First-principles data

Experiment gives Fe3P (I-4) a bulk modulus of 162.1 GPa (single crystal, 300 K, single-crystal XRD in a diamond anvil cell with neon). Calculations on Fe3P (I-4) with RPBE yield a bulk modulus K of 161 GPa.